Calculated properties

With PBEsol, we obtain for HfVN2 (P4/mmm) (spins alternating (001) planes) a length of lattice vector a of 3.065 angstrom, a c-axis lattice parameter of 4.325 angstrom, a theoretical density of 10.52 g/cm^3 and a mean nearest-neighbor separation of 2.163 angstrom.
With HSEsol, we obtain for ilmenite CdTiO3 (R-3) a calculated direct band gap of 4.498 eV. Measurements on CdTiO3 (R-3) find a band gap of 4.03 eV (film, 174.85 nm, UV-Vis transmission).
With PBE, we obtain for Ta$_{3}$Sr$_{2}$NaO$_{10}$ (P4/mmm) a theoretical density of 6.287 g/cm^3, a mean nearest-neighbor separation of 2.092 angstrom, a length of lattice vector a of 3.940 angstrom, a c-axis lattice parameter of 15.33 angstrom and a mean bond length between the Sr site and its 12 nearest neighbours of 2.815 angstrom.
Calculations on sodium hexafluorobismuthate (NaBiF6) (Fm-3m) (constrained to the NaSbF6 lattice) with GW (G₀W₀@PBE) yield a calculated direct band gap of 7.045 eV.